Simulation summary

formula & symmetry & case & theory & remark & result & experimental value \\
\hline
Al6AsP5 & Cm & Si on P's site & r²SCAN+rVV10, against HSE06's band edges & - & depth ΔE of the deepest defect level from the closer of E_c and E_v 0.77 eV; dopant acceptor ionisation energy from the valence-band edge 0.77 eV & - \\
Zr2CO & R-3m, #166 & - & DFT (r2SCAN) & - & average volume per atom 12.6 Å3/atom & - \\
zinc aluminum telluride & Pmn21, #31 & - & r²SCAN+rVV10 & - & E_f -0.54 eV atom⁻¹ & - \\
In3GaSb4 (indium gallium antimonide) & P-43m, #215 & (210) slab & r²SCAN+rVV10 & - & γ_surf 0.70 J/m2 & - \\
Ta2Te3 (tantalum telluride) & C2/m, #12 & - & r²SCAN+rVV10 & - & average volume per atom 26.5 Å3/atom & volume = 25.83 Å³/atom (diffraction) \\
HfBe2C2 (hafnium beryllium carbide) & P-3m1, #164 & (0001) slab & DFT (r2SCAN) & - & vacuum work function 3.57 eV & - \\
Zr36SiO36 & Cm & (010) surface & DFT (PBEsol) & - & γ_surf 1.94 J/m2 & - \\
RbLaGeO4 & Pnma, #62 & - & r²SCAN+rVV10 & - & net magnetization 0.00 μB per atom & - \\
Zn2(NH2)F3 (100) surface & P21, #4 & - & DFT (r2SCAN) & - & γ_surf 0.52 J/m2 & - \\
La12AlGe8Si3 & Amm2 & (001) surface & DFT (r2SCAN) & on the second side of (001), next to Al and La & ΔE‡_diss(N2*, r²SCAN) 0.79 eV; r2SCAN final-state (FS) energy of N2 split into neighbouring adsorbates -2.85 eV & - \\
Li2MgSiTe3Se & Cm, #8 & - & hybrid DFT (HSE06) & - & calculated min. direct gap 2.21 eV; calculated band gap with SOC 2.13 eV & - \\
PtV2O6 (platinum vanadium oxide) & P-1, #2 & - & DFT (r2SCAN) & - & calculated band gap E_g 1.01 eV & - \\
iron orthotitanate & C2/m, #12 & - & r²SCAN+U & - & compression modulus 175 GPa & Fe2TiO4 (spinel, Fd-3m): bulk modulus = 147 GPa \\
Mo2GaC MAX phase & P63/mmc, #194 & - & DFT (r2SCAN) & - & theoretical density 8.58 g cm⁻³; formation energy with respect to competing phases 46 meV atom⁻¹; cohesive energy of the solid 5.55 eV atom⁻¹; electronic DOS g(E_F) 0.54 per eV per atom & density = 8.79 g/cm³ (theoretical density from lattice parameters) \\
NbCo4Zn4 intermetallic & I4/mmm, #139 & - & DFT (r2SCAN) & - & shear modulus of elasticity 62 GPa; tensile modulus 163 GPa & - \\
Mo3O8 & P21/m & - & r²SCAN+U & - & E_f -1.91 eV atom⁻¹ & - \\
BaTi2As2O & P4/mmm, #123 & - & DFT (r2SCAN) & - & compression modulus 80 GPa & - \\
Y3Cu2Al9 intermetallic & Immm, #71 & (100) slab & DFT (r2SCAN) & - & vacuum work function 4.00 eV & - \\
Sc6ReN8 (scandium rhenium nitride) & Fm-3m, #225 & - & DFT (r2SCAN) & - & compression modulus 199 GPa & - \\
TiV2MoO10 (titanium vanadium molybdenum oxide) & P21, #4 & - & r²SCAN+U & - & E_f -2.40 eV atom⁻¹ & - \\
nickel nitrate (001) surface & P-1, #2 & - & r²SCAN+U+rVV10 & - & γ_surf 0.13 J/m2 & - \\
KScTe2 (potassium scandium telluride) & Fd-3m, #227 & - & r²SCAN+rVV10 & - & E_f -1.43 eV atom⁻¹ & - \\
NaCa5Nb6O19 (sodium calcium niobium oxide) & P21, #4 & - & DFT (r2SCAN) & - & theoretical density 4.55 g cm⁻³; formation energy with respect to competing phases 23 meV atom⁻¹; cohesive energy of the solid 6.43 eV atom⁻¹; electronic DOS g(E_F) 0.19 per eV per atom & - \\
RbBS2 & R-3c, #167 & - & the study of doping limits (r²SCAN, against HSE06's band edges) & - & n-type doping limit (E_CBM − E_F) 1.00 eV & - \\